θ-Al2Cu (space group I4/mcm), -1.2% biaxial strain in the (100) plane / EAM (force field) / volume per atom: 14.5 Å³/atom; vs lab value: unstrained Al2Cu (I4/mcm): volume 14.96 Å³/atom (diffraction)
Cd3ZnS4 (space group C2/m) / DFT-r2SCAN / volume per atom: 19.3 Å³/atom
AgCoCu2Al6 (space group P3m1) / PET-OMat-S (machine-learned potential) / volume per atom: 15.3 Å³/atom
CISb (space group Pmmn) / rev-vdW-DF2 / volume per atom: 36.7 Å³/atom
delta-WN / CHGNet 0.3.0 (machine-learned potential) / volume per atom: 10.4 Å³/atom; vs lab value: volume 10.23 Å³/atom (diffraction)
ScNi2Si3 (space group I4/mmm), uniaxial [100] strain of +2% / PET-MAD-S 1.6 (machine-learned potential) / volume per atom: 14.2 Å³/atom
TlInSe (space group C2/m), ε_biax = +1% in the (001) plane / PET-OMAD-S (machine-learned potential) / volume per atom: 28.9 Å³/atom
Yb2Sc2O (space group P4/mmm), external pressure of 8 GPa / DFT-r2SCAN / volume per atom: 19.1 Å³/atom
WMoRuCo5 (space group C2), uniaxial [010] strain of -2.4% / DFT-PBEsol / volume per atom: 11.5 Å³/atom
PbSn4HgSe6 (space group P2/m), +1% biaxial strain in the (010) plane / DFT-PBEsol / volume per atom: 26.3 Å³/atom
Hf3Si3N8 (space group C2) / PET-OMAD-S+D3(BJ) (machine-learned potential) / volume per atom: 11.3 Å³/atom
Sc4AsS4 (space group C2/m) / DFT-PBEsol / volume per atom: 19.6 Å³/atom